Computed values

| formula | symmetry | case | theory | volume [Å3/atom] | measured |
|---|---|---|---|---|---|
| hexagonal CoPt | P6$_3$/mmc, #194 | - | r2SCAN | 13 | CoPt (P4/mmm): volume 13.34 Å³/atom (diffraction) |
| rhombohedral SnPbSSe | R3m, #160 | - | r2SCAN | 27 | - |
| monoclinic TiSi$_3$O$_8$ | C2/m, #12 | - | PBE | 9 | - |
| ScHfMo2Ga2 | Amm2 | -1.5% uniaxial strain along [010] | PBEsol | 17 | - |
| trigonal GaAlAs$_2$ | P3m1, #156 | - | PBE | 24 | - |
| rhombohedral FeLa$_2$BiO$_6$ | R$\bar{3}$, #148 | uniaxial [1$\bar{1}$00] strain of +1.6% | MACE-MPA-0 (machine-learned potential) | 15 | - |
| Bi2O3 | R-3c | - | PBEsol | 16 | Bi2O3 (P-421c): volume 16.88 Å³/atom (diffraction) |
| tetragonal Rb$_3$BrI$_2$ | P4/mmm, #123 | - | LDA | 36 | - |
| orthorhombic AgCuAu$_2$Sn$_2$ | Immm, #71 | - | PBE | 20 | - |
| Ni4GeSi3 | R3 | +2.4% uniaxial strain along [1-100] | LDA | 11 | - |
| lonsdaleite silicon | - | - | PBE | 21 | Si (Fd-3m): volume 20.02 Å³/atom (diffraction) |
| ScInO3 | R-3 | - | r2SCAN | 12 | - |
| ε-Hf$_3$N$_2$ | - | - | r2SCAN | 14 | - |
| hexagonal germanium carbide (GeC) | P6$_3$/mmc, #194 | - | PBE+D3(BJ) | 18 | - |
| Mn2Fe5NiB4 | Pm | - | PET-OMat-S (machine-learned potential) | 9 | - |
| diamond-cubic germanium | - | - | PBE | 24 | volume 22.63 Å³/atom (diffraction) |